Simulation summary

r2SCANh predicts that Pb$_{2}$HfSnO$_{6}$ [P4/mmm] has a theoretical smallest direct gap of 3.653 eV. HSE06+D3(BJ) predicts that LiAgCSe$_{3}$ [Cc] (P = 6 GPa) has a theoretical smallest direct gap of 1.990 eV. PBE0 predicts that In$_{4}$Te$_{2}$SeS [P3m1] (-4.5% (0001) biaxial strain) has a theoretical smallest direct gap of 1.578 eV. GGA-PBE predicts that alpha-Si3N4 [P31c] (+2.4% uniaxial strain along [11-20]) has a theoretical smallest direct gap of 4.459 eV. When unstrained Si3N4 (P31c) is measured, the optical gap is 5.6 eV (powder, diffuse reflectance edge). HSE03 gives tausonite (strontium titanium oxide) a theoretical smallest direct gap of 3.460 eV. Experimentally, SrTiO3 (Pm-3m) has a smallest direct gap of 3.75 eV (cubic perovskite, Γ-Γ). HSE predicts that SiSnGe$_{2}$O$_{8}$ [Cmmm] has a theoretical smallest direct gap of 3.731 eV. GGA-PBEsol gives Mg$_{3}$B$_{2}$O$_{6}$ [Pnnm] (+1.5% (010) biaxial strain) a theoretical smallest direct gap of 5.485 eV. HSE gives Mg$_{3}$H$_{4}$Se$_{5}$ [P$\bar{3}$m1] (P = 4 GPa) a theoretical smallest direct gap of 3.306 eV. PBEsol+D3(BJ)+SOC gives Mg$_{2}$Zn$_{2}$SSe$_{3}$ [P3m1] (+1% (0001) biaxial strain) a theoretical smallest direct gap of 1.646 eV. HSE predicts that ZrSSe [P2/m] has a theoretical smallest direct gap of 1.372 eV. GGA-PBE gives Sr$_{2}$ZrTiO$_{6}$ [Fm$\bar{3}$m] a theoretical smallest direct gap of 2.444 eV. GFN1-xTB (tight binding) gives HfZrSi$_{4}$N$_{8}$ [Pm] a theoretical smallest direct gap of 1.487 eV.